Experiment gives SnO2 (P42/mnm) a band gap of 3.5 eV (rutile). r²SCAN gives cassiterite (SnO2) a calculated VBM–CBM gap of 1.7 eV.
As measured, Li2Te (Fm-3m) at ambient pressure has a volume of 22.93 Å³/atom (diffraction). r²SCAN gives antifluorite Li2Te (space group Fm-3m) (at 1 GPa) a volume of 22 Å3/atom.